CaIrGa₃ in #107; PBEsol; average volume per atom 19.0 A^3/atom
Ba₃SrNi₂H₈ in #38; HSE06; average volume per atom 16.4 A^3/atom
Y₃RhAg₂Ga₃ in #189; MACE-MPA-0 (machine-learned potential); average volume per atom 21.0 A^3/atom
Sc₂NiAl₄Si₂ in #139; SevenNet-0 (machine-learned potential); average volume per atom 16.6 A^3/atom
Sc₃Pd₂Ni in #164; PBEsol; average volume per atom 16.8 A^3/atom
VNi₃ in #59; r²SCAN; average volume per atom 10.9 A^3/atom; vs measured: VNi3 (I4/mmm): volume 11.31 Å³/atom (diffraction)
U₂Rh₂In in #127; PBEsol; average volume per atom 19.8 A^3/atom
Au7In2Ga2 in C2/m; HSE06; average volume per atom 20.0 A^3/atom
B1 CaPo; PET-MAD-S 1.6 (machine-learned potential); average volume per atom 34.6 A^3/atom
VNiGe in Pnma; PET-MAD-S 1.6 (machine-learned potential); average volume per atom 12.8 A^3/atom
Hf₂Sn in #63; r²SCAN; average volume per atom 21.2 A^3/atom
Sc4HfPd5 in P4/mmm; r²SCAN; average volume per atom 18.0 A^3/atom
Y₃Pt₂Ni in #123; r2SCAN+rVV10; average volume per atom 20.3 A^3/atom
double perovskite Sr₂CoOsO₆ in #87; MACE-MPA-0 (machine-learned potential); average volume per atom 12.8 A^3/atom
Sr₄MgZn₃ in #139; MACE-MPA-0 (machine-learned potential); average volume per atom 31.8 A^3/atom
BaSr₂RhO₅ in #71; r2SCAN+D3(BJ)-ATM; average volume per atom 15.0 A^3/atom